Calculated properties

compound & space group & system & theory & remark & result & experimental value \\
\hline
SrAl6HfO12 & C2 & neutral aluminum monovacancy (site 4 of 4), 40-atom cell, from the pure elements & MACE-MPA-0 (machine-learned potential) & - & ΔE_f 9.73 eV & - \\
strontium zirconate & Pmc21 & - & DFT (PBEsol) & - & unit cell dimension a 4.173 Å; b lattice parameter 5.748 Å; c-axis length 5.748 Å; volumetric mass density 5.465 g/cm^3; mean nearest-neighbour distance 2.189 Å; average distance between Zr and its 6 nearest neighbours 2.086 Å & SrZrO3 (Pnma): density 5.48 g/cm³ \\
TlSbTeO6 & P312 & - & EV93 & - & hole effective mass (harmonic mean over directions) 0.833 m₀ & - \\
zirconium diselenide (100) & Pca21 & 13.3 Å film & DFT (PBEsol) & - & electron affinity 3.32 eV & ZrSe2 (P-3m1): electron affinity 5.02 eV ((001) face, photoemission threshold minus known band gap) \\
CuAl2-type Ta2Ni & I4/mcm & Ge substituting for Ni, 1 in 8 & optB88-vdW & - & mean density of states in a window of roughly ±0.4 eV centred on E_F 0.898 states/eV per atom & - \\
HgP2 & Pna21 & (100) surface, 4.9 Å film & DFT (PBEsol) & - & ionization potential (IP) 4.91 eV & - \\
W4Mo4Cr & Fmmm & - & DFT (PBEsol) & - & mean density of states in a window of roughly ±0.2 eV centred on E_F 0.603 states/eV per atom; Hill-averaged shear modulus G_H 139.1 GPa; isotropic Young's modulus in the Voigt–Reuss–Hill (VRH) scheme 360.9 GPa; ν (Hill average) 0.297; polycrystalline P-wave velocity 5.805 km s⁻¹; polycrystalline shear wave velocity 3.117 km s⁻¹ & - \\
SrLa2Sn2 & P4/mbm & (100) surface, 4.5 Å film & DFT-LDA & doubtful: it includes the strain energy of another functional's geometry & γ_surf 0.96 J m⁻² & - \\
A15 Nb3Al & Pm-3n & Ru substituting for Nb, 1 in 24 & PET-MAD-S 1.6 (machine-learned potential) & - & ΔE_sub -0.56 eV & - \\
V5Ru2Fe (100) & I4/mmm & 6.2 Å film & DFT (r2SCAN) & - & γ_surf 3.01 J m⁻² & - \\
RhPdNiAl & F-43m & - & SevenNet-l3i5 (machine-learned potential) & - & lowest zone-center optical phonon frequency (negative if imaginary) 151.7 cm-1 & - \\
GdAgSi & P-62m & - & hybrid DFT (HSE06) & - & calculated electronic band gap 0.00 eV & - \\
SrMgAl3 & I-4m2 & neutral interstitial aluminum, 45-atom cell & r²SCAN-L & - & mean density of states in a window of roughly ±0.4 eV centred on E_F 0.314 states/eV per atom & - \\
Zr2TiO4 & Fmmm & - & DFT (PBEsol) & - & calculated electronic band gap 0.00 eV & - \\
Ba2V2O7 & C2/m & (110) surface, 12.3 Å film & hybrid DFT (HSE06) & - & calculated electronic band gap 5.10 eV & bulk Ba2V2O7 (P-1): band gap 3.09 eV (powder, UV-visible absorption edge) \\
Na3MoO3F3 & R3 & neutral fluorine monovacancy, 30-atom cell & r²SCAN+rVV10 & - & total magnetic moment per cell 1 μ_B & - \\
CoAu2CuSn4 (11-20) & P3m1 & 10.3 Å film & DFT (r2SCAN) & - & mean nearest-neighbour distance 2.600 Å; z_max − z_min of the slab's atomic positions 8.645 Å; minimum interatomic distance 2.455 Å & - \\
RbAg2Cl3 & - & (010) slab, about 8 Å thick (on the ordered crystal's own axes), with Cu for the outermost Ag & DFT (PBEsol) & - & mean nearest-neighbour distance 2.541 Å; distance between the outermost atomic planes 5.407 Å; distance from a substituent to the closest unsubstituted atom of the slab 2.284 Å & - \\
Li4Ba2As3P & Amm2 & - & DFT (r2SCAN) & - & polycrystalline P-wave velocity 4.650 km s⁻¹; polycrystalline shear wave velocity 2.961 km s⁻¹; elastic Debye temperature θ_D 347.2 K & - \\
In3GaP4 (100) & I-42m & 11.5 Å film & r²SCAN+D3(BJ)-ATM & - & γ_surf 1.20 J m⁻² & - \\
rhombohedral lanthanum aluminate & R-3c & - & HLE17 & - & calculated largest energy gap near the Fermi level 2.835 eV; calculated highest occupied to lowest unoccupied eigenvalue gap 2.835 eV & band gap 5.6 eV (single crystal, optical measurement) \\
Fr2TlRhF6 & Fm-3m & magnesium dopant on a thallium site, 1 in 4 & DFT (r2SCAN) & - & ΔE_sub -0.87 eV & - \\
ZrAuGa & P3m1 & - & r²SCAN-L & - & mean density of states in a window of roughly ±0.4 eV centred on E_F 0.317 states/eV per atom & - \\
A15 V3Ge & Pm-3n & - & HSE12 & - & mean density of states in a window of roughly ±0.4 eV centred on E_F 0.739 states/eV per atom & - \\